Formula, Space group, System, Method, Remark, Result, lab value
orthorhombic Zr2Co2Ga, Immm, -, DFT (r2SCAN), -, shear modulus 55 GPa; tensile modulus 147 GPa, -
tetragonal ScCoAl5, P4/mmm, -, DFT (r2SCAN), -, bulk modulus B 109 GPa, -
cubic Sc2Rh6P, Fm-3m, interstitial C (C_i), DFT (r2SCAN), -, interstitial carbon binding energy -1.39 eV; relaxation volume of one C interstitial 8.5 Å3; change in the cell's net magnetic moment due to a single carbon interstitial 0.00 μB, -
rhombohedral calcium nitride chloride, R-3m, -, r2SCAN+rVV10, -, bulk modulus B 68 GPa, -
orthorhombic ZnGeN2, Pna21, (110) surface, r2SCAN+rVV10, may be polar, surface energy 2.2 J/m2, -
monoclinic LaCO, C2/m, -, hybrid DFT (HSE06), -, "HSE06 conduction-band complexity factor 3.3; minimum eigenvalue of the electron effective mass tensor at the HSE06 level 0.59 m₀; HSE06 electron effective mass along the heaviest direction 20.73 m₀; smallest HSE06-calculated vertical energy difference between the electron band and the next band near the CB edge 0.81 eV; assured HSE06 conduction-band complexity factor 2.9; assured m*_DOS,e (HSE06) 2.84 m₀", -
CaTi2Ir2, I4/mmm, -, DFT (r2SCAN), -, bulk modulus B 137 GPa, -
monoclinic V15CoC8, Cm, -, DFT (r2SCAN), -, calculated energy band gap 0.0 eV, -
orthorhombic MgCoGa, Imma, -, DFT (r2SCAN), -, V/N 15 Å3/atom, -
orthorhombic NaTa3N5, Cmcm, -, DFT (PBEsol), -, bulk modulus B 223 GPa, -
tetragonal Co4Ir, I4/m, -, DFT (r2SCAN), -, shear modulus 102 GPa; tensile modulus 266 GPa, -
AlSb3O6, Cmc21, (110) surface, band alignment in G0W0 (on r2SCAN's bands), the crystal distorts in a learned potential, E_vac − E_VBM at the G0W0 level 7.12 eV; depth of the G0W0 quasiparticle conduction band edge below the vacuum level 2.43 eV, -
CaP2O6, P21/c, -, DD-r2SCANH, -, calculated energy band gap 10.0 eV, -
tetragonal ScRhAl5, P4/mmm, interstitial O (O_i), DFT (r2SCAN), -, interstitial oxygen binding energy 3.45 eV; relaxation volume of one O interstitial 8.8 Å3; change in the cell's net magnetic moment due to a single oxygen interstitial 0.00 μB, -
hexagonal Sc3Ga, P63/mmc, -, DFT (PBEsol), -, shear modulus 38 GPa; tensile modulus 96 GPa, -
monoclinic Ni8CoRh15O32, Cm, -, r2SCAN+U, -, crystal density 6.99 g/cm³; formation energy with respect to competing phases 58 meV per atom; electronic density of states at the Fermi level N(E_F) 0.20 per eV per atom, -
tetragonal Zr3S, P42/n, (141) slab, r2SCAN+rVV10, -, workfunction 3.8 eV, -
Zr3ZnO, Cmcm, (130) surface, DFT (r2SCAN), -, r²SCAN adsorption energy of H -1.23 eV, -
orthorhombic Ti3GeO8, Immm, -, hybrid DFT (HSE06), -, V/N 10 Å3/atom, -
Ta2V3Ru, R-3m, -, r2SCAN+rVV10, -, crystal density 11.45 g/cm³; formation energy with respect to competing phases -36 meV per atom; cohesive energy (E_coh) 6.68 eV per atom; electronic density of states at the Fermi level N(E_F) 0.68 per eV per atom, -
orthorhombic HoO(NO3), Aem2, -, G0W0@r2SCAN, 4f levels left out, calculated G₀W₀ gap 5.92 eV, -
monoclinic SrZrSi2O7, P21/c, -, PBE0, -, calculated minimum direct energy gap 7.56 eV; crystal density 3.91 g/cm³; formation energy with respect to competing phases 0 meV per atom, -
orthorhombic Ba5Nb2O10, Cmc21, -, hybrid DFT (HSE06), -, total magnetic moment per atom 0.0 μB per atom, -
La36WMo5O72, P-1, -, DFT (r2SCAN), -, ΔH_f -3.4 eV per atom, -
orthorhombic Ni5ZrO4(BO3)2, Pmc21, neutral vacancy on the Ni sublattice (V_Ni), r2SCAN+U, -, change in net magnetic moment per vacancy 0.00 μB, -
rhombohedral Fe3Al13, R3c, -, DFT (r2SCAN), -, current spin polarization P (majority minus minority) 0.00 %; minimum directional plasma frequency 1.67 eV; maximum plasma frequency over all directions 2.40 eV; ρλ 32.7 10⁻¹⁶ Ω m²; ρλ along the best axis 22.2 10⁻¹⁶ Ω m²; ρλ along the worst axis 42.9 10⁻¹⁶ Ω m², -
K5CuSb2, R-3m, -, DFT (r2SCAN), -, ΔH_f -0.5 eV per atom, -
tetragonal Mg8Hg16Cd7SnS32, I-42m, -, HSEsol, -, calculated energy band gap 0.8 eV, -
6H-perovskite Ba3MgSb2O9, -, -, DFT (r2SCAN), -, V/N 14 Å3/atom, volume = 14.21 Å³/atom (diffraction)
hexagonal SrCd2, P6/mmm, -, r2SCAN+rVV10, -, total magnetic moment per atom 0.0 μB per atom, -
monoclinic NaBi2FeO6, P21, "(102) slab, slab: large", the study of adsorption in HSE06 (starting from r2SCAN's structures), -, adsorption energy E_ads of OH calculated with the HSE06 hybrid functional 1.42 eV, -
Hf3Co, Cmcm, -, DFT (r2SCAN), -, maximum on-site magnetic moment 0.87 μB; J_s 0.00 T; spin polarization ratio at the Fermi energy (absolute value) 0.00 %; energetic preference for ferromagnetism over the lowest-lying alternative ordering -19 meV per magnetic atom, -